Computed values

With PBE, we obtain for beta-tin Si (space group I4_1/amd) an average volume per atom of 15 A^3/atom. In the lab, Si (Fd-3m) shows a volume of 20.02 Å³/atom (298 K, diffraction).